Within DFT (r2SCAN), YGeSe (P4/nmm) is found to have a V/N of 22.6 Å³ per atom.
Within r2SCAN+U+rVV10, WTe₂Cl₆ (P2₁/c) is found to have a V/N of 28.9 Å³ per atom. In experiments on WTe2Cl6 (P-1), the volume is 28.14 Å³/atom (diffraction).